Computed values

HSE06@PBE run on trigonal MgBrI in P3m1, 2D slab, 2-layer slab finished: computed band gap = 4.33 eV
PBE run on HfZrSi2Se2 in P4mm finished: computed band gap = 0.00 eV
HSE06 run on trigonal SnSi3 in P3m1 finished: computed band gap = 0.48 eV
PBEsol run on AlB2-type CaGa2(11-20), 4.3 Å thick finished: computed band gap = 0.00 eV
HSE06 run on quartz (silica) in P3221, (0001) facet, 5.5 Å thick finished: computed band gap = 5.16 eV [experiment: bulk SiO2 (α-quartz, P3121): band gap = 8.9 eV]
HSE06 run on monoclinic Mg3Zn4CdS8 in Pm finished: computed band gap = 3.45 eV
PBE run on hexagonal LaZn3Si2 in P6/mmm finished: computed band gap = 0.00 eV
PBEsol run on tetragonal BaCa2NBi in P4/mmm finished: computed band gap = 0.00 eV
HSE06@PBE run on 2H-silicon carbide in P63mc finished: computed band gap = 3.20 eV [experiment: band gap = 3.3 eV (2H)]
r²SCAN+rVV10 run on orthorhombic Mg2ZnO3(010) in Immm, 8.6 Å thick finished: computed band gap = 3.10 eV
PBEsol run on rock-salt CsF in Fm-3m finished: computed band gap = 5.37 eV [experiment: band gap = 10.0 eV]
PBE run on GaAlO3 in R-3, (0001) surface, 17.9 Å film finished: computed band gap = 3.61 eV [experiment: GaAlO3 (alloy, R-3c): band gap = 6.45 eV (film, XPS energy-loss onset)]
LDA run on CsCl-type TlI in Pm-3m, (110) surface, 5.9 Å film finished: computed band gap = 1.82 eV [experiment: bulk TlI (Cmcm): band gap = 2.79 eV]
HSEsol run on orthorhombic BaSrZn2O2S2(010) in Amm2, 5.8 Å thick finished: computed band gap = 3.17 eV
vdW-DF-C09 run on Bi4Sb2Te6S3, sheet finished: computed band gap = 0.81 eV
LDA run on tetragonal WGe2 (tungsten digermanide) in I4/mmm, (110) facet, 11.7 Å thick finished: computed band gap = 0.00 eV